According to PBE, AlGa3P4 (P-43m) (+2.4% biaxial strain in the (001) plane, other dimensions held) has an orientationally averaged effective hole mass (harmonic average) of 0.207 m0, an E_strain of 13.08 meV per atom and an average of the two in-plane principal stresses (tension taken as positive) of 3.955 GPa.

According to Stillinger-Weber (force field), CdHgZnTe3 (P3m1, no. 156) has a lowest zone-centre optic mode frequency (negative when imaginary) of 38.75 cm^-1.

According to PW91, B2 ScAl (Pm-3m, no. 221) (biaxial ε∥ = -1.5%, (001) plane) has a computed energy band gap of 0.00 eV.

At the PBEsol level, ScZnAlC2 (P-4m2, no. 115) (at a pressure of 8 GPa) (remark: without LO-TO splitting) shows a highest-frequency Γ mode without LO–TO splitting of 601 cm^-1.

According to PBE0, fluorite-type MgF2 (at a pressure of 8 GPa) has a computed minimum vertical band gap of 10.69 eV. Measurements on MgF2 (P42/mnm) at ambient pressure find a band gap of 12.4 eV (reflectance).

According to HSE06, a 2D sheet of MoS2 has a CBM depth below vacuum of 3.99 eV.

At the PBEsol level, ordered Hf0.25Zr0.75S2 (Amm2, no. 38) (remark: doubtful) shows an orientationally averaged effective hole mass (harmonic average) of 0.348 m0.

At the MACE-MPA-0 (machine-learned potential) level, ScInO2Se (P2/m, no. 10) shows a cell volume per atom of 17.5 Å^3/atom.

According to PBE+D3(BJ), rock-salt ScSe (Fm-3m) has a ρ of 5.217 g/cm3, a mean nearest-neighbour distance of 2.702 angstrom, a unit-cell parameter a of 5.404 angstrom and a shortest distance between scandium and a neighbouring atom of 2.702 angstrom. Experiment gives ScSe (Fm-3m) a = 5.437 Å (diffraction).

According to r2SCAN, ordered AlAs0.5Sb0.5 (R3m, no. 160) has an orientationally averaged effective hole mass (harmonic average) of 0.222 m0.

According to PET-OMat-S (machine-learned potential), ordered Ga0.5Al0.5Sb (R3m, no. 160) (-3% [11-20] uniaxial strain) has a cell volume per atom of 29.6 Å^3/atom.

According to PBEsol, La2LuScO6 (Pm) (on the lattice of La2LuYO6) has a mean nearest-neighbour distance of 2.197 angstrom and a mean distance between the scandium site and the 7 closest atoms of 2.324 angstrom.

At the PBEsol level, Al2PBi (R-3m, no. 166) (lattice fixed to that of Al2PSb) shows a lowest zone-centre optic mode frequency (negative when imaginary) of 106.7 cm^-1.

At the LDA level, a 2D sheet of ScCl3 shows a computed minimum vertical band gap of 3.790 eV.

At the PBEsol level, Te8O (C2, no. 5) shows a lowest zone-centre optic mode frequency (negative when imaginary) of 27.85 cm^-1.

According to PBE, AlIn3PAs3 (Pm, no. 6) (at a pressure of 3 GPa) has an electron band mass of 0.04 m0.

At the r2SCAN level, KF (Fm-3m, no. 225) (at a pressure of 4 GPa) (remark: doubtful) shows an orientationally averaged effective hole mass (harmonic average) of 2.586 m0.

According to RPBE, ordered Sc0.75In0.25N (Pm-3m, no. 221) has a computed minimum vertical band gap of 0.806 eV.

At the PBEsol level, Pb4SSe2Te (Cm, no. 8) (biaxial ε∥ = -1.5%, (100) plane) (remark: doubtful: the gap is so narrow that the bands may be crossed or inverted) shows a computed minimum vertical band gap of 0.265 eV.

At the MS2 level, ZrGeO4 (Pmn21, no. 31) shows a computed minimum vertical band gap of 2.068 eV.

At the rev-vdW-DF2 level, zinc-blende InP shows a cell volume per atom of 26.0 Å^3/atom. Measurements on it find a volume of 25.03 Å³/atom (diffraction).

According to PBE, ordered PbSe0.5Te0.5 (P-4m2, no. 115) has a lowest zone-centre optic mode frequency (negative when imaginary) of 15.45 cm^-1.

According to PBEsol, lithium niobate-type FeTiO3 has a cell volume per atom of 10.0 Å^3/atom. Experimentally, FeTiO3 (R-3) has a volume of 10.53 Å³/atom (diffraction).

According to PBEsol, LuScGaN3 (I4mm, no. 107) has a cell volume per atom of 11.4 Å^3/atom.

At the PBEsol level, Al3As2Sb (Imm2) (+2.4% uniaxial strain along [100], other dimensions held) shows a mean nearest-neighbour distance of 2.505 angstrom, a smallest first-neighbour distance of antimony of 2.652 angstrom and a maximum distance from Sb to its first-shell neighbors of 2.670 angstrom.

According to PBEsol, Nb3WO8 (C2/m, no. 12) (remark: doubtful: the average over energy may be far from the value at the Fermi level itself, and can even change the other way) has a density of states N(E) averaged over approximately EF ± 0.4 eV of 0.446 states/eV per atom.

At the PBEsol level, a 2D sheet of CrI3 (isotropic in-plane strain of +3%) shows a mean nearest-neighbour distance of 2.709 angstrom, a vertical height h between the lowest and highest atoms of 3.038 angstrom, a smallest first-neighbour distance of chromium of 2.709 angstrom and a maximum distance from Cr to its first-shell neighbors of 2.709 angstrom.

According to SevenNet-0 (machine-learned potential), TiHfCSi (R3m) (at 6 GPa) has a cell volume per atom of 13.9 Å^3/atom.

At the revTPSS level, Mg2PdZn (P4/mmm) (+1% uniaxial strain along [001], other dimensions held) shows a density of states N(E) averaged over approximately EF ± 0.2 eV of 0.307 states/eV per atom.

According to PBEsol, CuAl2B6 (C2/m, no. 12) has a smallest first-neighbour distance of aluminum of 2.325 angstrom and a maximum distance from Al to its first-shell neighbors of 2.402 angstrom.

At the LDA level, ZrC (F-43m, no. 216) (lattice fixed to that of SnC) shows a Hill-averaged shear modulus GH of 37.25 GPa, a Hill-averaged Young's modulus of 103.9 GPa, an elastic constant C11 of 195.2 GPa, an elastic constant C12 of 150.1 GPa and an elastic constant C44 of 52.16 GPa. When unstrained ZrC (Fm-3m) is measured, the shear modulus is 172 GPa (single crystal, 298 K, carbon-deficient, C/Zr 0.94-0.89) and the Young's modulus is 400 GPa (298 K).

At the PBE level, Ba3In2O6 (I4/mmm, no. 139) shows a computed energy band gap of 0.96 eV. Experimentally, Ba3In2O6 (I4/mmm) has a band gap of 2.8 eV (tetragonal, powder).